DFT results

EAM (force field) gives trigonal Ni<sub>3</sub>Pd (space group P-3m1) (remark: without LO-TO splitting) a highest phonon wavenumber at q = 0 (without LO–TO splitting) of 302 cm-1.
PBEsol gives Ga2NP (space group P3m1) (remark: without LO-TO splitting) a highest phonon wavenumber at q = 0 (without LO–TO splitting) of 562 cm-1.
PBE+D3(BJ) predicts that tetragonal Bi<sub>2</sub>Pd (under biaxial strain of +2.4% in the (001) plane, other dimensions fixed) (remark: without LO-TO splitting) has a highest phonon wavenumber at q = 0 (without LO–TO splitting) of 97 cm-1.
PBE predicts that cubic perovskite KPbCl<sub>3</sub> (remark: without LO-TO splitting) has a highest phonon wavenumber at q = 0 (without LO–TO splitting) of 130 cm-1.
PET-MAD-S 1.6 (machine-learned potential) predicts that rhombohedral CdSiN<sub>2</sub> (space group R3m) ((0001) biaxial strain, ε = +1%) (remark: without LO-TO splitting) has a highest phonon wavenumber at q = 0 (without LO–TO splitting) of 1061 cm-1.
PBEsol gives hexagonal hafnium nitride (space group P6<sub>3</sub>/mmc) (under uniaxial strain of +1.2% in the [0001] direction) (remark: without LO-TO splitting) a highest phonon wavenumber at q = 0 (without LO–TO splitting) of 646 cm-1.
PBEsol predicts that tetragonal Ca<sub>2</sub>ZrTiO<sub>6</sub> (space group I4/m) (remark: without LO-TO splitting) has a highest phonon wavenumber at q = 0 (without LO–TO splitting) of 821 cm-1.
PBE gives wurtzite beryllium oxide (space group P6<sub>3</sub>mc) ((0001) biaxial strain, ε = +1.2%) (remark: without LO-TO splitting) a highest phonon wavenumber at q = 0 (without LO–TO splitting) of 846 cm-1. In experiments on unstrained BeO (bromellite, P63mc), the highest zone-centre phonon is 1097 cm⁻¹ (Raman).
MACE-MPA-0+D3(BJ) (machine-learned potential) gives hexagonal InGaS<sub>2</sub> (space group P-6m2) (remark: without LO-TO splitting) a highest phonon wavenumber at q = 0 (without LO–TO splitting) of 329 cm-1.
PBEsol predicts that hcp silver (remark: without LO-TO splitting) has a highest phonon wavenumber at q = 0 (without LO–TO splitting) of 196 cm-1.
r2SCAN gives hexagonal zinc selenide (space group P6<sub>3</sub>mc) (in the unit cell of ZnS) (remark: without LO-TO splitting) a highest phonon wavenumber at q = 0 (without LO–TO splitting) of 279 cm-1. Experimentally, unstrained ZnSe (zincblende, F-43m) has a highest zone-centre phonon of 207 cm⁻¹ (Raman scattering).
PET-OMat-S+D3(BJ) (machine-learned potential) gives rhombohedral Cs<sub>4</sub>MnAs<sub>2</sub>Cl<sub>12</sub> (space group R-3m) (remark: without LO-TO splitting) a highest phonon wavenumber at q = 0 (without LO–TO splitting) of 317 cm-1.
rev-vdW-DF2 gives 1T-platinum disulfide (remark: without LO-TO splitting) a highest phonon wavenumber at q = 0 (without LO–TO splitting) of 326 cm-1. Experiment gives PtS2 (P-3m1) a highest zone-centre phonon of 343 cm⁻¹ (film, Raman).
r2SCAN predicts that tetragonal aluminum phosphate (space group I-4) ((001) biaxial strain, ε = -1.5%) (remark: without LO-TO splitting) has a highest phonon wavenumber at q = 0 (without LO–TO splitting) of 1109 cm-1.
SevenNet-l3i5 (machine-learned potential) gives tetragonal Gd<sub>2</sub>NClI<sub>2</sub> (space group P-4m2) (remark: without LO-TO splitting) a highest phonon wavenumber at q = 0 (without LO–TO splitting) of 276 cm-1.
PBE predicts that rock-salt thallium iodide ((001) biaxial strain, ε = -0.5%) (remark: without LO-TO splitting) has a highest phonon wavenumber at q = 0 (without LO–TO splitting) of 44 cm-1. When unstrained TlI (CsCl type, Pm-3m) is measured, the zone-centre TO phonon is 52 cm⁻¹.
PET-OMat-S (machine-learned potential) gives Sb3N5 (space group Imm2) (remark: doubtful: it relaxed to a cell whose proportions differ from the given one's by over 8%; without LO-TO splitting) a highest phonon wavenumber at q = 0 (without LO–TO splitting) of 811 cm-1.
rVV10 predicts that hexagonal MoSeTe (space group P-6m2) (remark: without LO-TO splitting) has a highest phonon wavenumber at q = 0 (without LO–TO splitting) of 316 cm-1.
PBEsol predicts that tetragonal silver gallium sulfide (initial space group Cc) (remark: without LO-TO splitting) has a highest phonon wavenumber at q = 0 (without LO–TO splitting) of 350 cm-1. As measured, AgGaS2 (I-42d) has a highest zone-centre phonon of 368.3 cm⁻¹ (E(TO) mode).
PBE gives wurtzite aluminum nitride (remark: without LO-TO splitting) a highest phonon wavenumber at q = 0 (without LO–TO splitting) of 706 cm-1. Experimentally, AlN (F-43m) has a highest zone-centre phonon of 646 cm⁻¹ (film, infrared spectroscopic ellipsometry).
PET-OMAD-S (machine-learned potential) predicts that trigonal InGaPAs (space group P3m1) ((0001) biaxial strain, ε = -2.4%) (remark: without LO-TO splitting) has a highest phonon wavenumber at q = 0 (without LO–TO splitting) of 319 cm-1.
SevenNet-0 (machine-learned potential) gives monoclinic EuZnAlP<sub>2</sub> (space group P2<sub>1</sub>/m) (remark: without LO-TO splitting) a highest phonon wavenumber at q = 0 (without LO–TO splitting) of 318 cm-1.
PBEsol predicts that Au4InBi (space group R3) (remark: without LO-TO splitting) has a highest phonon wavenumber at q = 0 (without LO–TO splitting) of 185 cm-1.
CHGNet 0.3.0 (machine-learned potential) gives rhombohedral SnSi<sub>7</sub> (space group R3) (remark: without LO-TO splitting) a highest phonon wavenumber at q = 0 (without LO–TO splitting) of 335 cm-1.